formula, symmetry, system, functional, result, observed
VWMoSe6, P3m1, -, PBEsol+SOC, net magnetic moment 0.09 μB/atom, -
GaAl4N2As3, I-4m2, -, PET-MAD-S 1.6 (machine-learned potential), formation energy -0.61 eV/atom, -
Pd₂BiTe, P6̄m2, +1.2% axial strain in the [11̄00] direction, hybrid DFT (HSE06), volume 21.9 Å³/atom, -
ScPt₃Ge, P4mm, -, DFT (PBEsol), density of states within about 0.2 eV of the Fermi level 0.366 states/eV per atom; shear modulus (Hill average) 47.96 GPa; Young's modulus (Hill average) 129.5 GPa; elastic constant C11 213.4 GPa; elastic constant C12 122.4 GPa; elastic constant C13 97.27 GPa, -
mercuric oxide (HgO), P3₂21, -, rev-vdW-DF2, shear modulus (Hill average) 14.41 GPa; Young's modulus (Hill average) 38.28 GPa; elastic constant C11 55.61 GPa; elastic constant C12 23.60 GPa; elastic constant C13 27.87 GPa; elastic constant C33 66.27 GPa, -
α-PbO2-type magnesium hydride, -, -1.6% axial strain in the [010] direction, MACE-MPA-0 (machine-learned potential), volume 10.0 Å³/atom, unstrained MgH2 (P42/mnm): volume 10.27 Å³/atom (diffraction)
Au₂AlGaO₄, R3̄m, -, MACE-MPA-0+D3(BJ) (machine-learned potential), volume 11.7 Å³/atom, -
SrSbO₃, C2/m, -, hybrid DFT (HSE06), lattice constant a 10.08 Å; lattice constant b 5.851 Å; lattice constant c 5.905 Å; density 5.983 g/cm³; mean distance to the nearest neighbour 2.127 Å; β of the conventional cell 124.9 °, -